## GeBiInTe4, 2D sheet, in-plane strain: +0.5%, biaxial
PBE0 results
calculated lowest direct band-gap energy E_dir: 1.701 eV

## orthorhombic hafnium germanate (Pmn2_1, No. 31)
HSE06@PBE results
calculated lowest direct band-gap energy E_dir: 5.765 eV

## tetragonal SrPb2Cl6 (I4/mmm, No. 139), with the lattice vectors of Pb2CaCl6
DFT (LDA) results
calculated lowest direct band-gap energy E_dir: 3.135 eV

## monoclinic SnGe3S2Se2 (Pm, No. 6), +2.4% axial strain in the [010] direction
GW (G₀W₀@PBE) results
calculated lowest direct band-gap energy E_dir: 1.197 eV

## monoclinic Zn3MgO4 (Cm, No. 8), +1% axial strain in the [001] direction
DFT-PBE results
calculated lowest direct band-gap energy E_dir: 1.258 eV
experiment: Zn3MgO4 (alloy, P63mc): band gap = 3.83 eV (film, optical absorption)

## orthorhombic Pb2AsTaO6 (Amm2, No. 38), with the lattice vectors of Pb2SbTaO6
HSE06@PBE results
calculated lowest direct band-gap energy E_dir: 2.414 eV

## trigonal Mg2Pb2S3Se (P3m1, No. 156)
HSE06@PBE results
calculated lowest direct band-gap energy E_dir: 2.415 eV

## CaHBr (P4/nmm)
r2SCAN+D3(BJ) results
calculated lowest direct band-gap energy E_dir: 4.463 eV

## orthorhombic GeSi3 (Pmn2_1, No. 31), (010)-plane biaxial strain: +3%
PBEsol+SOC results
calculated lowest direct band-gap energy E_dir: 0.234 eV

## hexagonal lanthanum trichloride
DFT-HSE06 results
calculated lowest direct band-gap energy E_dir: 5.689 eV
experiment: band gap = 7.0 eV

## tetragonal Hf2Ba2N3H3 (P-4m2, No. 115), with the lattice vectors of Ba2Hf2N3F3
HSE06@PBE results
calculated lowest direct band-gap energy E_dir: 2.915 eV

## HfSiO4 (F-43m)
PBE0 results
calculated lowest direct band-gap energy E_dir: 7.232 eV

## trigonal TiSSe (P3m1, No. 156), with the lattice vectors of HfSSe
DFT-HSE06 results
calculated lowest direct band-gap energy E_dir: 0.956 eV

## trigonal silver aluminum disulfide (P3m1, No. 156)
WC results
calculated lowest direct band-gap energy E_dir: 1.845 eV
experiment: AgAlS2 (chalcopyrite, I-42d): band gap = 3.13 eV

## rhombohedral ZrSi2N4 (R3m, No. 160), (0001)-plane biaxial strain: +1.2%
BLYP results
calculated lowest direct band-gap energy E_dir: 2.225 eV

## 1T-hafnium(IV) selenide, (0001)-plane biaxial strain: +3%
GW (G₀W₀@PBE) results
calculated lowest direct band-gap energy E_dir: 1.941 eV
experiment: unstrained HfSe2 (1T, P-3m1): smallest direct gap = 2.02 eV (reflectivity)

## orthorhombic GeSi7 (Amm2, No. 38)
PBE0 results
calculated lowest direct band-gap energy E_dir: 1.956 eV

## monoclinic aluminium oxide (C2/m, No. 12), with the lattice vectors of Ga2O3
HSE06@PBE results
calculated lowest direct band-gap energy E_dir: 5.651 eV
experiment: unstrained Al2O3 (α, R-3c): band gap = 8.7 eV (single crystal)

## rhombohedral barium titanium oxide (R3m, No. 160)
WC results
calculated lowest direct band-gap energy E_dir: 2.534 eV
experiment: BaTiO3 (P4mm): smallest direct gap = 3.05 eV (298 K, optical absorption)

## orthorhombic lithium metatantalate (Cmcm, No. 63)
DFT-HSE06 results
calculated lowest direct band-gap energy E_dir: 5.378 eV
experiment: LiTaO3 (R3c): smallest direct gap = 4.9 eV (298 K)

## rock-salt YN (Fm-3m)
GW (G₀W₀@PBEsol) results
calculated lowest direct band-gap energy E_dir: 1.154 eV
experiment: smallest direct gap = 1.45 eV (powder, optical absorption edge)

## trigonal GaInCu2O4 (P-3m1, No. 164), (0001)-plane biaxial strain: +1.2%
DFT-PBE results
calculated lowest direct band-gap energy E_dir: 0.797 eV

## Ga2O3 (Pbcn)
LAK results
calculated lowest direct band-gap energy E_dir: 3.625 eV
experiment: Ga2O3 (β, C2/m): smallest direct gap = 4.9 eV (ARPES)

## hexagonal SnGe3I8 (P-6m2, No. 187)
rev-vdW-DF2 results
calculated lowest direct band-gap energy E_dir: 1.853 eV